DFT results

compound & space group & system & experimental value & functional & volume [Å³ per atom] \\
\hline
α-MgCl2 & R-3m & - & volume 21.88 Å³/atom (diffraction) & BLYP+D3(BJ) & 21.7 \\
ordered Zr$_{0.5}$Ti$_{0.5}$O$_2$ & #31 & (001) in-plane biaxial strain of -1.5% & - & PET-OMat-S (machine-learned potential) & 11.7 \\
PdPtSe$_4$O$_{10}$ & #2 & uniaxially strained by +1.6% along [001] & - & rVV10 & 14.9 \\
Hg$_2$CdTe$_3$ & #5 & (001) in-plane biaxial strain of +1.2% & - & PET-MAD-S 1.6 (machine-learned potential) & 33.7 \\
LuPt$_4$P$_2$ & #136 & - & - & SevenNet-l3i5 (machine-learned potential) & 16.6 \\
GeTa$_4$C$_4$Sn & #156 & - & - & MACE-MPA-0 (machine-learned potential) & 15.6 \\
Bi & Fm-3m & - & Bi (R-3m): volume 35.07 Å³/atom (78 K, diffraction) & PBE & 31.7 \\
Janus SnSSe & #156 & - & - & LDA & 23.0 \\